First-principles data

Q: What does OFR2 give for Sr2RuH6 (Fm-3m)?
A: The theoretical smallest direct gap is 2.408 eV.

Q: What does AM05 give for Hf2Cu2Ga (P4/mbm)?
A: The mean density of states in a window of roughly ±0.2 eV centred on E_F is 0.560 states/eV per atom.

Q: What does PET-MAD-S 1.6 (machine-learned potential) give for the (11-20) surface of FrZnBi (P-6m2) (11.7 Å film)?
A: The γ_surf is 0.3 J/m².

Task: estimate the DFT-PBEsol result for the (100) surface of In3B2PAs4 (Imm2) (7.6 Å film).
Answer: γ_surf 0.4 J/m²

Task: estimate the SCAN+rVV10 result for Ta3VIr2Co4 (Amm2) (remark: doubtful: it includes the strain energy of another functional's geometry).
Answer: ΔH_f -0.3 eV atom⁻¹

Q: What does DFT-HSE06 give for the (010) surface of Sc2In2GaN5 (Immm) (9.1 Å film)?
A: The CBM depth below vacuum is 2.9 eV.

Q: What does DFT-r2SCAN give for HfTaVC2 (R3m)?
A: The mean density of states in a window of roughly ±0.2 eV centred on E_F is 0.457 states/eV per atom.

Q: What does HSE03 give for Sc substituting for Ti in ZrTiSnS6 (P3m1) (1 in 4)?
A: The theoretical energy gap between occupied and unoccupied states is 0.000 eV.

Q: What does DFT-r2SCAN give for the neutral Va_Rh defect (site 1 of 3) in MgY4Rh5 (P4/mmm) (40-atom cell, from the pure elements)?
A: The formation energy E_f is 1.8 eV.

Task: estimate the DFT-r2SCAN result for an isolated sheet of NbSiSe (P4/nmm) (1 layer).
Answer: mean density of states in a window of roughly ±0.2 eV centred on E_F 0.365 states/eV per atom

Q: What does DFT-PBEsol give for a neutral Te vacancy (next to 3 In and 3 Y) in YIn3Te4 (R-3m) (32-atom cell, from the pure elements)?
A: The formation energy E_f is 2.7 eV.

Q: What does DFT-HSE06 give for TiTaW (P3m1)?
A: The theoretical band gap E_g is 0.0 eV.

Task: estimate the DFT-PBEsol result for the Sb_Te defect (next to 5 Ge and 1 Sn) in Sn3Ge3S2Te4 (Cm) (25% Sb).
Answer: theoretical energy gap between occupied and unoccupied states 0.000 eV

Task: estimate the PBEsol+D3(BJ) result for Zn substituting for Ge in Cu5Ge (R32) (1 in 4).
Answer: mean density of states in a window of roughly ±0.4 eV centred on E_F 0.270 states/eV per atom

Task: estimate the HSE12 result for BaBi2S6 (C2/m).
Answer: theoretical band gap E_g 1.2 eV

Experiment gives undoped Sr2SnO4 (Cmce) an optical gap of 4.6 eV (roughly, at an unstated temperature, by optical absorption).
Task: estimate the r²SCAN-L result for Te substituting for Sn in Sr2SnO4 (P42/ncm) (1 in 4) (remark: doubtful).
Answer: theoretical largest energy gap near the Fermi level 1.174 eV

Task: estimate the DFT-r2SCAN result for Ba2SeH2 (P-3m1).
Answer: theoretical largest energy gap near the Fermi level 2.339 eV and theoretical energy gap between occupied and unoccupied states 2.339 eV

Task: estimate the DFT-r2SCAN result for the (100) surface of CeNi2As2 (P4/nmm) (8.3 Å film).
Answer: γ_surf 1.0 J/m²

Task: estimate the HISS result for the Co_Ir defect in Ti6IrPd (Pm-3) (1 in 4).
Answer: mean density of states in a window of roughly ±0.4 eV centred on E_F 0.852 states/eV per atom

Task: estimate the DFT-r2SCAN result for the Te_Se defect (site 1 of 5) in Mg2Cd4SSe5 (Pm) (1 in 10).
Answer: ΔE_sub 0.7 eV

Q: What does vdW-DF3-opt1 give for the neutral S_i defect in KLaGeS4 (P2_1) (28-atom cell, from the pure elements) (remark: doubtful: it includes the strain energy of another functional's geometry)?
A: The formation energy E_f is 0.3 eV.

Task: estimate the DFT-r2SCAN result for Sr2PtH4 (I4/mmm).
Answer: unit-cell parameter a 3.829 angstrom and c-axis length 14.01 angstrom

Q: What does DFT-r2SCAN give for La substituting for Sr (14-fold site) in Ba2Sr3InGa5 (P-6m2) (1 in 12)?
A: The mean density of states in a window of roughly ±0.4 eV centred on E_F is 0.544 states/eV per atom.

Task: estimate the DFT-PBEsol result for Ga4AlP3Sb2 (Cm).
Answer: shear sound speed (polycrystalline) 2.995 km/s and Debye temperature (elastic) 347.2 K